DFT results

crystal; space group; case; theory; result; experiment
BiCa4Te2Br; No. 139; -; HSE06; "cell length a 6.344 Å; c 12.89 Å; crystal density 4.508 g/cc; average nearest-neighbor distance 3.146 Å; shortest Br nearest-neighbour distance 3.172 Å; distance from Br to its farthest first-shell neighbor 3.347 Å"; -
IrLaSi; No. 129; -; r²SCAN; "cell length a 4.097 Å; c 7.884 Å; crystal density 9.016 g/cc; average nearest-neighbor distance 2.662 Å"; -
Ga2In2N3As; No. 25; -; r²SCAN; "cell length a 3.480 Å; lattice constant b 3.609 Å; c 10.12 Å; crystal density 6.354 g/cc; average nearest-neighbor distance 2.099 Å; shortest N nearest-neighbour distance 2.004 Å"; -
A-type La2O3; -; -; r²SCAN; "cell length a 3.935 Å; c 6.126 Å; crystal density 6.585 g/cc; average nearest-neighbor distance 2.438 Å; average distance between La and its 7 nearest neighbours 2.533 Å"; a = 3.93, c = 6.12 Å (hexagonal La2O3 type, X-ray diffraction), density = 6.51 g/cm³ (hexagonal, X-ray)
AlSrSiN3; No. 4; -; r²SCAN; "cell length a 5.692 Å; lattice constant b 5.160 Å; c 5.726 Å; crystal density 4.185 g/cc; average nearest-neighbor distance 1.904 Å; β (conventional cell) 119.4 °"; AlSrSiN3 (orthorhombic, Cmc21): density = 4.145 g/cm³ (calculated from X-ray cell)
thortveitite-type Sc2Si2O7; -; at p = 12 GPa; r²SCAN; "cell length a 6.428 Å; lattice constant b 8.235 Å; c 4.604 Å; crystal density 3.594 g/cc; average nearest-neighbor distance 1.687 Å; shortest Sc nearest-neighbour distance 2.047 Å"; "Sc2Si2O7 (C2/m): a = 6.505, b = 8.501, c = 4.68 Å (295 K, powder X-ray diffraction, on the paper's own axes); Sc2Si2O7 (C2/m) at ambient pressure: density = 3.39 g/cm³"
Pb5STe4; No. 166; -; r²SCAN; "cell length a 4.541 Å; c 55.54 Å; crystal density 7.928 g/cc; average nearest-neighbor distance 3.190 Å"; -
beta-Ga2O3; C2/m; -; r²SCAN; "cell length a 12.28 Å; lattice constant b 3.048 Å; c 5.828 Å; crystal density 5.876 g/cc; average nearest-neighbor distance 1.868 Å; β (conventional cell) 103.8 °"; a = 12.226, b = 3.039, c = 5.808 Å (295 K, powder X-ray diffraction, on the paper's own axes), density = 5.95 g/cm³ (β)